Q: What does PET-OMAD-S (machine-learned potential) give for rhombohedral potassium yttrium sulfide (KYS₂) in R3̄m?
A: The volume is 25.0 Å³ per atom.
In experiments on it, the volume is 25.54 Å³/atom (293 K, diffraction).